DFT results

D019 TiCo$_3$
functional: r²SCAN
heat of formation: -0.1 eV atom⁻¹

MnRuGa (space group I$\bar{4}$m2)
functional: r²SCAN
volume: 16 Å3/atom

Cu(OH)Br (space group P2$_1$/c)
functional: r2SCAN+rVV10
heat of formation: -0.8 eV atom⁻¹

MgFe$_2$Ni$_3$Sb$_3$ (space group P6$_3$mc)
functional: r²SCAN
heat of formation: -0.1 eV atom⁻¹

LaCu$_3$O$_6$ (space group I4$_1$/a)
functional: r²SCAN
heat of formation: -1.4 eV atom⁻¹

CsHgBr$_3$ (space group R$\bar{3}$c)
functional: HSE
calculated band gap E$_g$: 0.0 eV
experiment: CsHgBr3 (trigonal noncentrosymmetric, P32): band gap = 3.0 eV (powder, UV-vis diffuse reflectance)

La$_3$Ru$_7$ (space group R$\bar{3}$m)
functional: r²SCAN
calculated density: 10.02 g/cm^3
energy above the lowest-energy combination of other phases: 92 meV per atom
cohesive energy per atom: 5.64 eV atom⁻¹
D(E$_F$): 1.11 per eV per atom

Mg5Se3S2 (space group Cmc21)
functional: r²SCAN
heat of formation: -1.5 eV atom⁻¹

Cd$_2$SnAs$_2$ (space group P$\bar{3}$m1), (10$\bar{1}$0) surface plane
functional: r2SCAN+rVV10
surface energy per unit area: 0.6 J m-2

La$_2$SiN$_2$S$_2$ (space group P2$_1$/c)
functional: r2SCAN+rVV10
calculated density: 4.63 g/cm^3
energy above the lowest-energy combination of other phases: 161 meV per atom
cohesive energy per atom: 6.04 eV atom⁻¹

Na$_7$VO$_6$ (space group P2$_1$3)
functional: r²SCAN
calculated density: 2.63 g/cm^3
energy above the lowest-energy combination of other phases: 30 meV per atom
cohesive energy per atom: 3.98 eV atom⁻¹

SmPd2Al2 (space group P4/nmm, No. 129)
functional: r²SCAN
remark: 4f moments left out
total magnetic moment per atom: 0.0 Bohr magnetons per atom

inverse spinel MgIn$_2$S$_4$ (space group Imma)
functional: r²SCAN
heat of formation: -1.0 eV atom⁻¹

Y$_2$PtSe$_4$ (space group P2$_1$/m)
functional: r2SCAN+rVV10
calculated E$_g$ (direct): 0.74 eV

MoRe7Fe4 (space group R3m), (10-11) surface
functional: r²SCAN
surface energy per unit area: 3.0 J m-2

TiVN$_2$ (space group Fd$\bar{3}$m), double counting: following, bands: r2scan, kelvin: 600
functional: r2SCAN+DMFT at 600 K, paramagnetic
band gap of the paramagnetic state from DMFT: 0.0 eV

WSeF$_2$ (space group P31m)
functional: r2SCAN+U+rVV10
remark: the magnetic order is undecided
maximum on-site magnetic moment: 1.51 μ_B
magnetisation μ$_{0M}$: 0.16 T
energy gain of the FM state over the most stable alternative spin configuration: 0.0 meV per magnetic atom

KZn2Po2 (space group P-1, No. 2)
functional: r²SCAN
calculated density: 5.96 g/cm^3
energy above the lowest-energy combination of other phases: 53 meV per atom
cohesive energy per atom: 2.14 eV atom⁻¹

ZnNi4O8 (space group R-3m)
functional: HSE
heat of formation: -1.0 eV atom⁻¹

GeRu$_2$O$_7$ (space group Fmmm)
functional: r2SCAN+rVV10
calculated band gap E$_g$: 0.8 eV

CuSe (space group P$\bar{3}$m1), spin-unpolarized
functional: r2SCAN+rVV10
calculated density: 6.10 g/cm^3
cohesive energy per atom: 3.61 eV atom⁻¹
D(E$_F$): 0.509 per eV per atom
experiment: CuSe (P63/mmc): cohesive energy = 603 kJ/mol (heats of formation); CuSe (klockmannite, P63/mmc): density = 5.99 g/cm³ (natural mineral)

LiNdBe$_2$F$_8$ (space group P2$_1$)
functional: r²SCAN
remark: 4f levels left out
calculated band gap E$_g$: 8.1 eV

Mg4VO5 (space group R-3m)
functional: HSE
calculated E$_g$ (direct): 3.37 eV
calculated density: 4.03 g/cm^3
energy above the lowest-energy combination of other phases: -3 meV per atom

Sr$_5$P$_2$O$_2$ (space group Pbam)
functional: r²SCAN
heat of formation: -2.0 eV atom⁻¹